First-principles data

crystal  symmetry  case  method  remark  result  lab value
hexagonal La2O3  P-3m1  (10-11) surface, 8.9 Å film  DFT-HSE06  -  calculated band-gap energy 2.10 eV  bulk La2O3 (P-3m1): band gap = 5.4 eV (single crystal, optical absorption edge)
In$_3$As$_2$Sb  Cmc2$_1$, orthorhombic  (110) facet, 13.0 Å thick  r²SCAN+D3(BJ)  -  specific surface energy 0.57 J m⁻²  -
Y4MnGe8  Pmm2  neutral Y vacancy (site 3 of 4), 26-atom cell, from the pure elements  DFT-PBEsol  -  formation energy 4.26 eV  -
Pd$_3$Bi$_2$S$_2$  I2$_1$3, cubic  neutral Pd-on-Bi antisite defect (Pd$_{Bi}$), 28 atoms per supercell, pure elements as reference  PET-MAD-S 1.6 (machine-learned potential)  -  formation energy 1.27 eV  -
ZrV2O7  Pa-3  -  PBEsol+U  -  calculated largest energy gap near the Fermi level 2.809 eV; calculated energy separation between the highest filled and lowest empty states 2.809 eV  optical gap = 2.05 eV (ceramic, 298 K, UV-vis absorption)
CuSiO3  Pmma  -  LDA+U  not the ground state  maximum spin magnetic moment on a single atom 0.702 μB  -
BaPdP  I4$_1$md, tetragonal  (100) facet, 4.4 Å thick  TM  -  calculated band-gap energy 0.00 eV  -
Mn$_2$Al  I4/mmm, tetragonal  -  DFT-HSE06  -  electronic density of states near the Fermi level (within about 0.2 eV) 0.754 states/eV per atom; average Fermi velocity 3.183 10⁵ m/s  -